{"compound": "scheelite-type CaMoO4", "method": "B3LYP", "highest phonon frequency as q → 0 including the nonanalytic term [cm^-1]": 922}
{"compound": "Ni3TeO6", "space_group": "R3", "method": "r2SCAN+U", "atomic volume [A^3/atom]": 10.4, "experiment": "volume 10.34 Å³/atom (diffraction)"}
{"compound": "diamond-cubic Ge", "method": "r2SCAN+D3", "electronic dielectric constant": 16.9, "experiment": "electronic permittivity 15.8 (table mostly at 300 K)"}
{"compound": "Heusler Co2FeGa", "method": "r2SCAN+rVV10", "formation energy per atom [eV atom⁻¹]": -0.27, "experiment": "formation enthalpy -103.2 kJ/mol, or -0.2674 eV/atom (powder, 298 K, high-temperature direct synthesis calorimetry)"}
{"compound": "mullite-type BiMn2O5", "method": "revPBE", "total (electronic + ionic) dielectric constant": 32.2}
{"compound": "EuZn2P2", "space_group": "P-3m1", "method": "vdW-DF2", "spin moment at the Eu site [μ_B]": 6.77}
{"compound": "SrCrO4", "space_group": "P2_1/c", "method": "r2SCAN+D3", "atomic volume [A^3/atom]": 14.1, "experiment": "volume 14.26 Å³/atom (diffraction)"}
{"compound": "Ba2BiFeS5", "space_group": "Pnma", "method": "r2SCAN0", "lattice parameter a [angstrom]": 12.230, "lattice parameter b [angstrom]": 8.928, "c-axis lattice parameter [angstrom]": 9.007, "experiment": "a = 12.096, b = 8.893, c = 8.824 Å (orthorhombic Pnma, powder, 300 K, synchrotron XRPD Rietveld, on the paper's own axes)"}